Computed values

Te2SeSO8 (Cm, no. 8), -2.4% strain applied along the [100] axis; DFT-HSE06; a-axis lattice constant: 12.83 Å; length of lattice vector b: 6.643 Å; lattice parameter c: 4.518 Å; calculated density: 4.478 g cm⁻³; average nearest-neighbour interatomic distance: 1.703 Å; min. O–1NN distance: 1.503 Å
C6H14Cl4CoN2 (P21/c, no. 14); r2SCAN+D3(BJ); a-axis lattice constant: 9.347 Å; length of lattice vector b: 6.663 Å; lattice parameter c: 18.14 Å; calculated density: 1.855 g cm⁻³; average nearest-neighbour interatomic distance: 1.295 Å; ∠(a, c) of the conventional cell: 93.32 deg
C6H2B2Cl2O4 (P-1, no. 2), pressure: 2 GPa; HSE06+D3; a-axis lattice constant: 4.236 Å; length of lattice vector b: 6.598 Å; lattice parameter c: 7.282 Å; calculated density: 2.038 g cm⁻³; average nearest-neighbour interatomic distance: 1.342 Å; vs observed: C6H2B2Cl2O4 (P-1): a = 4.411, b = 6.761, c = 7.515 Å (100 K, diffraction, on the paper's own axes)
rutile TaO2; DFT-r2SCAN; a-axis lattice constant: 4.974 Å; lattice parameter c: 2.852 Å; calculated density: 10.02 g cm⁻³; average nearest-neighbour interatomic distance: 2.001 Å; min. O–1NN distance: 2.001 Å; maximum distance from O to its first-shell neighbors: 2.081 Å; vs observed: a = 4.709, c = 3.065 Å (tetragonal), density 10 g/cm³ (tetragonal, 298 K)
InPdSr (P-62m, no. 189); DFT-PBEsol; a-axis lattice constant: 7.534 Å; lattice parameter c: 4.399 Å; calculated density: 7.115 g cm⁻³; average nearest-neighbour interatomic distance: 2.958 Å
Ti6CSe2 (C2/m, no. 12), (001)-plane biaxial strain: -2.4%; DFT-r2SCAN; a-axis lattice constant: 9.967 Å; length of lattice vector b: 3.225 Å; lattice parameter c: 8.115 Å; calculated density: 5.821 g cm⁻³; average nearest-neighbour interatomic distance: 2.308 Å; min. Ti–1NN distance: 2.115 Å
Sn3GeO8 (Immm), -1.6% biaxial strain in the (001) plane; DFT-HSE06; a-axis lattice constant: 6.124 Å; length of lattice vector b: 6.501 Å; lattice parameter c: 6.660 Å; calculated density: 6.973 g cm⁻³; average nearest-neighbour interatomic distance: 1.936 Å; min. O–1NN distance: 1.898 Å
Ga2STe2 (Imm2, no. 44), (100)-plane biaxial strain: +0.75%; DFT-HSE06; a-axis lattice constant: 4.134 Å; length of lattice vector b: 12.09 Å; lattice parameter c: 5.961 Å; calculated density: 4.758 g cm⁻³; average nearest-neighbour interatomic distance: 2.399 Å; out-of-plane strain normal to (100): -0.133 %
AlIrO4 (I41md, no. 109), +2% strain applied along the [110] axis; DFT-r2SCAN; a-axis lattice constant: 6.294 Å; lattice parameter c: 5.965 Å; calculated density: 7.965 g cm⁻³; average nearest-neighbour interatomic distance: 1.893 Å; min. Ir–1NN distance: 1.925 Å; maximum distance from Ir to its first-shell neighbors: 1.981 Å
ordered Zn1.5Cd0.5GaNO2 (P1, no. 1); DFT-r2SCAN; a-axis lattice constant: 5.321 Å; length of lattice vector b: 5.639 Å; lattice parameter c: 5.694 Å; calculated density: 6.024 g cm⁻³; average nearest-neighbour interatomic distance: 1.942 Å; min. N–1NN distance: 1.880 Å
Ta3B4 (Immm, no. 71), -0.75% strain applied along the [001] axis; DFT-r2SCAN; a-axis lattice constant: 3.140 Å; length of lattice vector b: 3.297 Å; lattice parameter c: 13.92 Å; calculated density: 13.51 g cm⁻³; average nearest-neighbour interatomic distance: 2.060 Å; min. B–1NN distance: 1.787 Å; vs observed: Ta3B4 (Immm): a = 3.133 Å (on the paper's own axes); unstrained Ta3B4 (δ, orthorhombic, Immm): density 13.6 g/cm³ (theoretical density)
Ni3TiGe2 (P63/mmc, no. 194); DFT-r2SCAN; a-axis lattice constant: 4.005 Å; lattice parameter c: 10.86 Å; calculated density: 8.129 g cm⁻³; average nearest-neighbour interatomic distance: 2.425 Å